Calculated properties

crystal & symmetry & method & result & experiment \\
\hline
Dy₅Se₇ & C2/m & r2SCAN+rVV10 & density 7.44 g/cm³; energy above the convex hull of competing phases 6 meV per atom; DOS(E_F) 0.13 per eV per atom & - \\
iron(III) niobate & C2/m & r²SCAN & cell volume per atom 12.7 Å³/atom & volume = 12.11 Å³/atom (diffraction) \\
LiSc₄O₅ & I4/m & r2SCAN+rVV10 & elongation of the equilibrium morphology 1.01; flatness of the crystal's equilibrium form 1; area fraction of the dominant facet family in the Wulff shape 43 %; mean surface energy of the equilibrium morphology 1.47 J/m^2; energy of formation of a 5 nm nanocrystal -3.119 eV/atom; Wulff crystal sphericity 0.91 & - \\
K2Cu(C2H3O2N3)2·4H2O & P21/c & r²SCAN & density 1.99 g/cm³; energy above the convex hull of competing phases 48 meV per atom; crystal binding energy relative to isolated atoms 4.25 eV/atom & - \\